DFT results

With DFT-r2SCAN, we obtain for LiIr5Be6 [Immm] a volume of 10.7 Å³ per atom.
Calculations on NiCu4 [I4/mmm] with DFT-r2SCAN yield a volume of 11.2 Å³ per atom.
With DFT-r2SCAN, we obtain for Hf5Ru4Pd [P4/mmm] a volume of 17.1 Å³ per atom.
Calculations on C2 La1 Mn1 Ru1 [I-4m2, no. 119] with DFT-r2SCAN yield a volume of 13.9 Å³ per atom.
Calculations on Au1 Co8 [I4/mmm, no. 139] with DFT-r2SCAN yield a volume of 11.6 Å³ per atom.
Calculations on Co1 Er1 Ge1 [Pnma, no. 62] with DFT-r2SCAN yield a volume of 17.2 Å³ per atom.
Calculations on cadmium thiogermanate [Cc, no. 9] with DFT-r2SCAN yield a volume of 23.8 Å³ per atom. In the lab, it shows a volume of 23.06 Å³/atom (293 K, diffraction).
Calculations on ThH2S [Pmmn] with DFT-r2SCAN yield a volume of 14.3 Å³ per atom.